Calculated properties

## WTeSe, two-dimensional (2D) nanosheet, +2.25% biaxial strain in its plane
LDA results
calculated energy gap: 1.19 eV

## rhombohedral CaZnNI (space group R3m, rhombohedral)
HSE06@PBE results
calculated energy gap: 0.91 eV

## trigonal Sc2Ge2Te5 (space group P-3m1, trigonal)
rev-vdW-DF2 results
calculated energy gap: 0.64 eV

## tetragonal InScN2 (space group P-4m2, tetragonal)
HSE06 results
calculated energy gap: 2.38 eV

## Zr2CrB2 (space group P4/mbm), spins ferromagnetic
SCAN results
calculated energy gap: 0.00 eV

## orthorhombic Mg2Hg3O5 (space group Imm2, orthorhombic)
RPBE results
calculated energy gap: 0.00 eV

## rhombohedral PbSi3CGe3 (space group R3m, rhombohedral)
GFN1-xTB (tight binding) results
calculated energy gap: 0.00 eV

## CaSrSn2Se6 (space group Imm2)
PBEsol results
calculated energy gap: 0.00 eV

## orthorhombic Hf3SnO8 (space group Pmm2, orthorhombic)
PBE0@PBE results
calculated energy gap: 4.94 eV

## trigonal InGaSeS (space group P3m1, trigonal), at 4 GPa
PBE+D3(BJ) results
calculated energy gap: 0.80 eV

## monoclinic YSc6N7 (space group C2/m, monoclinic), -2% biaxial strain in the (010) plane
TPSS results
calculated energy gap: 0.00 eV

## monoclinic Al4PAs2Sb (space group Pm, monoclinic), +1.6% uniaxial strain along [001]
LDA results
calculated energy gap: 0.68 eV

## tetragonal PbTiO3 (space group P4mm), +1.5% uniaxial strain along [100]
GW (G0W0@PBEsol) results
calculated energy gap: 3.86 eV

## monoclinic TiNbN2 (space group C2/m, monoclinic), +0.8% uniaxial strain along [100]
LDA results
calculated energy gap: 0.00 eV

## BaSrHfPbO6 (space group Pmm2)
r2SCAN results
remark: doubtful
calculated energy gap: 2.25 eV

## monoclinic Ta2W2CN (space group P2/m, monoclinic), +1.5% uniaxial strain along [100]
r2SCAN results
calculated energy gap: 0.00 eV

## o-hafnium(IV) oxide (space group Pca2_1, orthorhombic)
PBE0@PBE results
calculated energy gap: 6.90 eV
expt.: HfO2 (phase not stated): band gap = 6.0 eV (gate oxide)

## rhombohedral Cd2SnGeO6 (space group R3, rhombohedral), +0.5% biaxial strain in the (0001) plane
HSE06@PBE results
calculated energy gap: 2.03 eV

## tetragonal BaPbRu2O6 (space group I-42m, tetragonal)
HSE06 results
calculated energy gap: 0.00 eV

## CdZnS2 (space group P-4m2)
PBE results
calculated energy gap: 1.31 eV

## cubic lead hafnium oxide (space group Pm-3m, cubic)
WC results
calculated energy gap: 2.37 eV
expt.: PbHfO3 (perovskite, Pbam): band gap = 3.4 eV (optical measurement)

## monoclinic Ge6SSe2Te3 (space group C2, monoclinic)
HSE06@PBE results
calculated energy gap: 0.63 eV

## tetragonal Li2AlPTe (space group P4/mmm, tetragonal)
revPBE+SOC results
calculated energy gap: 0.00 eV

## W6MoN7 (space group P-6m2)
r2SCAN results
calculated energy gap: 0.00 eV